Computed values

Calculations on Nb2Ir5Al (space group Pmmm) with r²SCAN yield a density of states within about 0.2 eV of the Fermi level of 0.336 states/eV per atom.
Calculations on rock-salt SnSb (space group Fm-3m) with PBEsol+D3(BJ) yield a volume of 27.0 Å³/atom. As measured, it has a volume of 28.79 Å³/atom (diffraction).
With r²SCAN, we obtain for Pb4Zn2Se3Te3 (space group C2/m) (at 4.5 GPa) a volume of 26.4 Å³/atom.
Calculations on WSBr₄ (space group P1̄, No. 2) (at 2 GPa) with HSE06+D3 yield a calculated smallest direct gap of 2.166 eV.
Calculations on Nb₃Mo₂Cu (space group P4/mmm, No. 123) with r2SCAN+SOC yield a density of states within about 0.2 eV of the Fermi level of 0.846 states/eV per atom.
Calculations on La5LuSb6 (space group C2/m) with GGA-PBEsol yield a volume of 32.5 Å³/atom.
With PET-OMat-S (machine-learned potential), we obtain for PbZn₆Te₇ (space group R3m, No. 160) (remark: without LO-TO splitting) a highest zone-center phonon of 178 cm-1.
Calculations on Mg₂Ti₃O₈ (space group C2/m, No. 12) with SevenNet-l3i5 (machine-learned potential) yield a bulk modulus of 139 GPa.
Calculations on CeAg3Bi2 (space group P-3m1) with DFT-LDA yield a density of states within about 0.2 eV of the Fermi level of 2.305 states/eV per atom, a spin polarisation near the Fermi level of 92.20 % and a largest spin moment on one atom of 0.825 μB.
Calculations on Sn₅SSe₈Te (space group P3m1, No. 156) (at the lattice parameters of Pt₅SSe₈Te) with DFT-LDA yield a density of states within about 0.4 eV of the Fermi level of 0.262 states/eV per atom.
Calculations on VMoNi12In2 (space group I4/mmm) with GGA-PBEsol yield a density of states within about 0.4 eV of the Fermi level of 0.764 states/eV per atom.
With r²SCAN, we obtain for B₅PAs₂Sb₂ (space group Imm2, No. 44) a hole mass (harmonic mean over directions) of 0.221 m_e.
Calculations on ScICl (space group P1, No. 1) with rev-vdW-DF2 yield a volume of 28.5 Å³/atom.
With HSE, we obtain for Pb₂CdSnS₄ (space group R3̄m, No. 166) (at the lattice parameters of Pb₂CdSnSe₄) a calculated band gap of 1.06 eV.
Calculations on TaVSe₄ (space group P2/m, No. 10) with DFT-LDA yield a magnetic moment of 0.17 μB/atom.
With PET-OMat-S (machine-learned potential), we obtain for CuCoSnS4 (space group Imma) a volume of 18.1 Å³/atom.
With r2SCAN+D3(BJ), we obtain for C2H8CdI2N4Te2 (space group P21/c) an electron effective mass of 3.35 m_e.
Calculations on ZnSnS (space group Cmcm, No. 63) (at 1 GPa) with optB88-vdW yield a volume of 22.1 Å³/atom.
Calculations on CsCl-type PdIn ((111) in-plane biaxial strain of +3%) with LAK yield a density of states within about 0.2 eV of the Fermi level of 0.358 states/eV per atom and a mean in-plane stress, positive in tension of 4.885 GPa.
With r²SCAN, we obtain for VMnFe₄ (space group F4̄3m, No. 216) (remark: doubtful) a density of 7.080 g/cm³, a mean distance to the nearest neighbour of 2.521 Å, a lattice constant a of 6.760 Å and a mean distance from the Mn site to its 16 nearest neighbours of 2.833 Å.
Calculations on Ca₅Cd (space group C2/m, No. 12) with HSE (remark: doubtful: it relaxed to a cell whose proportions differ from the given one's by over 8%) yield a calculated band gap of 0.00 eV.
With r²SCAN, we obtain for Ba2Zn2In (space group C2/c) a density of states within about 0.2 eV of the Fermi level of 0.676 states/eV per atom, a shear modulus (Hill average) of 12.95 GPa, a Young's modulus (Hill average) of 33.79 GPa, a Poisson's ratio (Hill average) of 0.305, a longitudinal speed of sound in a polycrystal of 2.876 km/s and a transverse speed of sound in a polycrystal of 1.524 km/s.
With r²SCAN, we obtain for TiMo₂Si₃C₆ (space group P3m1, No. 156) a density of 4.702 g/cm³, a mean distance to the nearest neighbour of 1.935 Å, a lattice constant a of 3.143 Å, a lattice constant c of 16.35 Å and a mean distance from the Ti site to its 4 nearest neighbours of 2.014 Å.
With SevenNet-0 (machine-learned potential), we obtain for TaNbSi₃C₅ (space group P3m1, No. 156) (under uniaxial strain of -1% in the [11̄00] direction) an energy relative to the unstrained cell of 0.794 meV/atom and a uniaxial stress, positive in tension of -2.123 GPa.